First-principles data

1. CsPO3 [Pbcm]: r²SCAN0 calculated direct band gap 7.85 eV, volumetric mass density 3.41 g/cm3, energy relative to competing phases 19 meV/atom
2. manganese bismuth telluride [R3̄m]: r²SCAN+rVV10 E_f -0.34 eV/atom
3. Ag2 As4 Si1 Zn3 [Pbca]: r²SCAN+rVV10 magnetic moment per atom 0.00 Bohr magnetons per atom
4. N1 Sc3 Zr1 [Cm]: DFT (r2SCAN) (remark: the magnetic order is undecided) largest atom-resolved magnetic moment 0.48 Bohr magnetons, volume magnetization μ0M 0.12 T, magnitude of the spin polarization at the Fermi level 16 %, energy advantage of parallel spin alignment over the best alternative arrangement 0.0 meV per magnetic atom
5. Ca2C [P42/mnm], (201) surface: DFT (r2SCAN) electron work function 2.59 eV
6. MoN2 [P63/mmc]: DFT (r2SCAN) E_f -0.39 eV/atom
7. Ag1 Cs1 [Pm3̄m]: DFT (r2SCAN) modulus of rigidity 6 GPa, modulus of elasticity 14 GPa
8. Bi3 La1 O6 [Cm]: r²SCAN+rVV10 magnetic moment per atom 0.00 Bohr magnetons per atom
9. HgZn2In4Se9 [C2], (20-1) surface: r²SCAN+rVV10 (remark: may be polar) E_surf 0.59 J m⁻²
10. F5 Ga1 Ni1 [C2/c]: r²SCAN+U largest atom-resolved magnetic moment 1.74 Bohr magnetons, volume magnetization μ0M 0.00 T, energy advantage of parallel spin alignment over the best alternative arrangement -5 meV per magnetic atom
11. Ge1 Hf1 Pt1 [Pnma]: r²SCAN+D4 volumetric mass density 14.80 g/cm3, energy relative to competing phases 93 meV/atom, D(EF) 0.05 per eV per atom
12. Ge1 Te3 W1 [P1̄]: r²SCAN+rVV10 V/N 27.1 Å3/atom
13. RuO2 [P42/mnm]: DFT (PBEsol) K0 284 GPa; vs measured: bulk modulus 270 GPa
14. As1 Nb1 S5 [P1̄]: r²SCAN+rVV10 V/N 21.7 Å3/atom
15. iron oxychloride [Pca2₁]: r²SCAN+U magnetic moment per atom 0.00 Bohr magnetons per atom
16. C2 F2 Ge5 [P1]: r²SCAN+rVV10 calculated electronic band gap 0.00 eV
17. O3 Se2 Te2 [P1]: r²SCAN+rVV10 magnetic moment per atom 0.00 Bohr magnetons per atom
18. Al2 Be3 Cu16 [Fm3̄m]: DFT (r2SCAN) volumetric mass density 7.63 g/cm3, energy relative to competing phases 58 meV/atom, cohesive energy per atom 3.90 eV/atom, D(EF) 0.33 per eV per atom
19. Ge2 Sb4 Te3 [P3̄m1]: r²SCAN+D4 magnetic moment per atom 0.00 Bohr magnetons per atom
20. cobalt pyrovanadate [Fdd2]: r²SCAN+U (remark: the magnetic order is undecided) largest atom-resolved magnetic moment 2.53 Bohr magnetons, volume magnetization μ0M 0.00 T, energy advantage of parallel spin alignment over the best alternative arrangement 0.0 meV per magnetic atom
21. Li22 Mg5 Mn4 N18 [P1]: r²SCANh E_f -0.61 eV/atom
22. B4 Fe3 Mn1 [Pm], (012)-oriented surface: DFT (r2SCAN) E_surf 2.13 J m⁻²
23. Bi2 Ir1 Se5 [P2₁/m]: HSE06+D3 E_f -0.42 eV/atom
24. Mn3 Na6 O10 Si2 [P1]: r²SCAN+U energy gain of the lowest magnetic state found (collinear or noncollinear) over the trial's own order 10.2 meV per magnetic atom, frozen-geometry noncollinear (NCL) energy gain 9.5 meV per magnetic atom, angle between the closest noncollinear magnetic moments 131 °, noncollinear (NCL) energy gain ΔE vs. the lowest collinear (CL) state 10.2 meV per magnetic atom, energy gain of noncoplanar order over the lowest coplanar or collinear state 0.0 meV per magnetic atom, stabilisation of the most favourable collinear or non-collinear magnetic structure with respect to FM 125 meV per magnetic atom
25. Al1 Co2 U2 [Immm]: DFT (r2SCAN) largest atom-resolved magnetic moment 1.49 Bohr magnetons, volume magnetization μ0M 0.00 T, magnitude of the spin polarization at the Fermi level 0.00 %
26. cobalt diarsenide [Pnnm], (101)-oriented surface, no spin: DFT (r2SCAN) E_surf 1.03 J m⁻²
27. YMgRh2IrZn [Cmc21]: DFT (r2SCAN) volumetric mass density 9.52 g/cm3, energy relative to competing phases 75 meV/atom, cohesive energy per atom 4.79 eV/atom, D(EF) 0.69 per eV per atom
28. Cr3 Fe1 Te6 [P3̄1c]: r²SCAN with spin-orbit coupling in second variation orbital moment mL of the most magnetic atom calculated with r²SCAN 0.084 Bohr magnetons
29. Co15 Ni2 Pd1 [P3̄1m]: DFT (r2SCAN) magnetic moment per atom 1.64 Bohr magnetons per atom
30. As1 Ba1 K1 [F4̄3m]: hybrid DFT (HSE06) calculated electronic band gap 1.54 eV
31. Fe2TiSi [Pnma]: hybrid DFT (HSE06) calculated electronic band gap 0.00 eV; vs measured: Fe2TiSi (full Heusler L2_1, Fm-3m): band gap 0.4 eV (film, 300 K, optical absorption)
32. Mo1 P2 Tc1 [P6̄m2]: DFT (PBEsol) E_f -0.67 eV/atom